DFT (r2SCAN) run on cubic Hf1 In6 (Fm-3m, no. 225) finished: volume = 25 Å³ per atom
MS1 run on alpha-V2O5, +3% equibiaxial strain in (100) finished: volume = 14 Å³ per atom; vs observed: unstrained V2O5 (Pmmn): volume = 12.91 Å³/atom (diffraction)
DFT (PBEsol) run on antiperovskite Ca3SnO (remark: without LO-TO splitting) finished: highest zone-center phonon = 297 cm⁻¹
hybrid DFT (HSE06) run on trigonal Mo1 Pt2 Se4 Te2 (P-3m1, no. 164) (remark: doubtful: it includes the strain energy of another functional's geometry) finished: formation energy = -0.4 eV per atom
SevenNet-l3i5 (machine-learned potential) run on Ca3SeC3 (P-6m2), -0.75% uniaxial strain along [0001] finished: lowest optical phonon at the zone centre (negative if imaginary) = 79.45 cm⁻¹
DFT (r2SCAN) run on rhombohedral Cs1 Ir1 S2 (R3m, no. 160) finished: hole mass (harmonic mean over directions) = 0.933 m_e
r2SCAN+rVV10 run on 1T-SnSe2 (P-3m1) finished: theoretical smallest direct gap = 1.444 eV; vs observed: smallest direct gap = 1.62 eV (optical measurement)
DFT (r2SCAN) run on tetragonal S1 Se1 Te2 Zn4 (P-42m, no. 111) finished: volume = 25 Å³ per atom
DFT (PBEsol) run on orthorhombic As1 Eu2 Fe4 P3 (Amm2, no. 38) finished: bulk modulus = 107 GPa
DFT (PBEsol) run on monoclinic As1 Ca1 Mg1 N3 (P2_1, no. 4) finished: volume = 13 Å³ per atom
hybrid DFT (HSE06) run on Al4P2AsSb (I-4) finished: theoretical band gap = 1.8 eV
hybrid DFT (HSE06) run on orthorhombic Cu3 O4 Zn1 (Pmm2, no. 25) finished: magnetic moment = 0.4 μB per atom
r2SCAN+rVV10 run on Ti2WNi (Fm-3m) finished: density of states within about 0.2 eV of the Fermi level = 0.447 states/eV per atom, mean Fermi velocity = 3.224 10⁵ m/s
hybrid DFT (HSE06) run on rhombohedral Ag1 Bi4 La1 S8 (R3m, no. 160) finished: volume = 29 Å³ per atom
MS-B86bl run on tetragonal N3 Y1 Zr2 (I4/mmm, no. 139) finished: density of states within about 0.2 eV of the Fermi level = 0.263 states/eV per atom
hybrid DFT (HSE06) run on Sc3Zr (Cmmm) (remark: doubtful: it includes the strain energy of another functional's geometry) finished: formation energy = 0.1 eV per atom
HSE06+BSE run on cubic Al1 Nb1 O6 Sr2 (Fm-3m, no. 225), +4.5% [111] uniaxial strain finished: binding energy of the lowest direct exciton = 0.699 eV, refractive index at 589 nm with excitons = 2.203
DFT (LDA) run on tetragonal Pt2Si finished: lowest optical phonon at the zone centre (negative if imaginary) = 137.5 cm⁻¹
DFT (r2SCAN) run on cubic Cu4 Li1 Ti1 (F-43m, no. 216) finished: formation energy = 0.0 eV per atom
vdW-DF-cx run on rhombohedral Ga2 Mg2 O5 (R3m, no. 160) (remark: doubtful: it includes the strain energy of another functional's geometry) finished: formation energy = -2.3 eV per atom
PET-OMAD-S (machine-learned potential) run on Ag3Cu (P4/mmm) (remark: without LO-TO splitting) finished: highest zone-center phonon = 202 cm⁻¹
rVV10 run on trigonal Mo3 Nb1 Se7 Te1 (P3m1, no. 156), under 4.5 GPa pressure finished: lowest optical phonon at the zone centre (negative if imaginary) = 22.19 cm⁻¹
MACE-MPA-0 (machine-learned potential) run on monoclinic Ba2 O4 Si1 (P2_1/m, no. 11) finished: formation energy = -3.1 eV per atom; vs observed: Ba2 O4 Si1 (Pnma): formation enthalpy = -2287.8 kJ/mol (298 K)
r2SCAN+D3(BJ)-ATM run on orthorhombic ordered W0.125Mo0.875 (Cmmm, no. 65) finished: density of states within about 0.2 eV of the Fermi level = 0.484 states/eV per atom
DFT (r2SCAN) run on AgCuPS4 (I-4), -4.5% biaxial strain in the (001) plane finished: theoretical band gap = 0.0 eV
DFT (PBEsol) run on T2-MgAl2C2 finished: volume = 11 Å³ per atom; vs observed: volume = 11.49 Å³/atom (298 K, diffraction)
MACE-MPA-0 (machine-learned potential) run on orthorhombic Mn1 Te1 (Cmc2_1, no. 36), +0.8% [100] uniaxial strain finished: highest zone-centre vibration of the computed cell = 171.5 cm⁻¹
hybrid DFT (HSE06) run on trigonal Cd1 Hg1 Te4 Zn2 (P3m1, no. 156) (remark: without LO-TO splitting) finished: highest zone-center phonon = 182 cm⁻¹
vdW-DF2 run on cubic Ge2 In2 S7 (Fd-3m, no. 227) finished: volume = 23 Å³ per atom
DFT (r2SCAN) run on cubic Al1 Cu1 Pt2 (Fm-3m, no. 225) finished: density of states within about 0.2 eV of the Fermi level = 0.443 states/eV per atom, mean Fermi velocity = 6.594 10⁵ m/s, Drude plasma energy (mean over directions) = 7.009 eV, resistivity times mean free path, ρλ (mean over directions) = 8.349 10⁻¹⁶ Ω m², energy relative to the I4/mmm structure = 52.74 meV/atom
sX-LDA run on hexagonal Be1 O1 (P6_3/m, no. 176) finished: theoretical band gap = 7.9 eV; vs observed: Be1 O1 (P63mc): band gap = 10.6 eV
WC run on trigonal Lu1 Mn2 Sb2 (P-3m1, no. 164) finished: magnetic moment = 0.0 μB per atom